Simulation summary

Task: estimate the r²SCAN result for KYSiS4 (P21).
Answer: volume 24.8 Å³ per atom

Task: estimate the EAM (force field) result for the (11-20) surface of Pd2NiAu (R-3m) (8.3 Å film).
Answer: surface energy 1.53 J/m²

Q: What does DFT-LDA give for the (100) face of MgAgZn2 (I-4m2) (4.1 Å film)?
A: The work function is 3.99 eV.

Task: estimate the HSE result for the (100) face of LaAu2ZnAl (I-4m2) (8.4 Å film).
Answer: calculated band gap 0.00 eV

Task: estimate the r²SCAN result for the neutral S vacancy (V_S) in a sheet of GeS (32-atom cell) (remark: doubtful).
Answer: electron affinity 4.51 eV

Q: What does GGA-PBEsol give for the (11-20) surface of RuCo3 (P-6m2) (5.1 Å film)?
A: The mean distance to the nearest neighbour is 2.374 Å, the distance between the film's outermost nuclei is 3.749 Å and the shortest distance between two atoms is 2.324 Å.

Task: estimate the rev-vdW-DF2 result for Hf3VTe8 (R-3m).
Answer: volume 29.4 Å³ per atom

Q: What does HSE12 give for the (100) face of CsNa2CuS2 (I4/mmm) (9.9 Å film)?
A: The calculated smallest direct gap is 2.860 eV.

Task: estimate the GGA-PBEsol result for Fe substituting for Rh (Fe_Rh) in ZrRhPdNi (Pmmm) (1 in 8).
Answer: lattice constant a 3.829 Å, lattice constant b 3.817 Å, lattice constant c 3.939 Å, mean distance from the doped site to its 12 nearest neighbours 2.713 Å and change in volume per atom -0.235 %

Q: What does HSE12s give for the (010) face of FeBi2SnO6 (P21/c) (9.0 Å film)?
A: The largest spin moment on one atom is 3.566 μB.

Q: What does r2SCANh give for Cu2HgSiS4 (I-42m)?
A: The volume is 19.2 Å³ per atom.

Q: What does r²SCAN give for Ba4SSe3 (R-3m)?
A: The calculated smallest direct gap is 2.590 eV.

Task: estimate the DFT-LDA result for the (110) surface of HfZrTi2N4 (P4mm) (11.0 Å film).
Answer: density of states within about 0.2 eV of the Fermi level 0.380 states/eV per atom

Q: What does GGA-PBEsol give for the (10-10) face of SrMg2Ag2Sn2 (R-3m) (6.8 Å film)?
A: The work function is 3.90 eV.

Task: estimate the r²SCAN result for the (11-20) face of Cs2FeF6 (P-3m1) (6.1 Å film).
Answer: ionization potential 5.95 eV

Task: estimate the HSE result for Sn substituting for Ga (Sn_Ga) (site 4 of 4) in In2Ga4P5Sb (Cm) (1 in 12).
Answer: calculated widest gap near the Fermi level 0.934 eV and calculated gap between filled and empty levels 0.000 eV

Task: estimate the GGA-PBEsol result for the neutral N interstitial (N_i) in Sc2Cu2Bi (P4/mbm) (30-atom cell, from the pure elements).
Answer: formation energy -1.81 eV

Q: What does HISS give for the neutral H interstitial (H_i) in Ta2AlC (R3m) (28-atom cell)?
A: The density of states within about 0.4 eV of the Fermi level is 0.252 states/eV per atom.

Measurements on undoped CuCNS (P63mc) find a band gap of 3.6 eV.
Task: estimate the GGA-PBEsol result for Ca substituting for Cu in CuCNS (P63mc) (1 in 8).
Answer: calculated widest gap near the Fermi level 1.866 eV and calculated gap between filled and empty levels 0.000 eV

Task: estimate the r²SCAN result for Hf4Pd (I4/mmm).
Answer: lattice constant a 3.201 Å, lattice constant c 20.05 Å, density 13.26 g/cm³, mean distance to the nearest neighbour 2.955 Å and shortest distance between two atoms 2.871 Å

Q: What does PET-OMat-S (machine-learned potential) give for the neutral Sn vacancy (V_Sn) (site 3 of 3) in SnGeTe2 (C2) (36-atom cell, from the pure elements)?
A: The formation energy is 0.56 eV.

Q: What does GGA-PBEsol give for W substituting for Ge (W_Ge) in chalcopyrite CdGeAs2 (1 in 8) (remark: doubtful)?
A: The substitution energy is 2.28 eV.

Q: What does r²SCAN give for La3ScN2O3 (Cm)?
A: The formation energy is -2.69 eV per atom.

Q: What does HISS give for the (010) surface of K2Li3Br5 (C2/m) (4.2 Å film)?
A: The ionization potential is 7.89 eV.

Q: What does r2SCAN+D4 give for a neutral Cu interstitial in Cd4Zn3Te7 (Imm2) (28-atom cell) (remark: doubtful: the moment doesn't fit the electron count, so bands are partly filled on this k-mesh)?
A: The net spin moment of the cell is 0.778 μB and the largest spin moment on one atom is 0.146 μB.

Task: estimate the GGA-PBEsol result for TaMoCo5Pt (P1).
Answer: formation energy -0.24 eV per atom

Task: estimate the HSE12s result for Sc4Ir2Rh (R-3m).
Answer: calculated band gap 0.00 eV

Q: What does GGA-PBEsol give for the (10-11) face of Mg4Au2Sn (R-3m) (11.9 Å film)?
A: The work function is 3.68 eV.

Task: estimate the r²SCAN result for the (10-10) face of GaBiTe2 (R-3m) (6.3 Å film).
Answer: mean distance to the nearest neighbour 2.890 Å, distance between the film's outermost nuclei 5.886 Å and shortest distance between two atoms 2.685 Å

Task: estimate the MS-PBEl result for the (110) face of MgTa4Rh5 (P4/mmm) (8.2 Å film) (remark: doubtful: it includes the strain energy of another functional's geometry).
Answer: surface energy 2.44 J/m²

Q: What does MS-B86bl give for Rh3Co4 (R3m)?
A: The density of states within about 0.4 eV of the Fermi level is 1.109 states/eV per atom, the spin polarisation near the Fermi level is -33.49 % and the largest spin moment on one atom is 2.049 μB.

Q: What does HSE give for I substituting for Te (site 1 of 4) in Cd10SSe5Te4 (P1) (1 in 8) (remark: doubtful: it includes the strain energy of another functional's geometry)?
A: The substitution energy is 0.68 eV.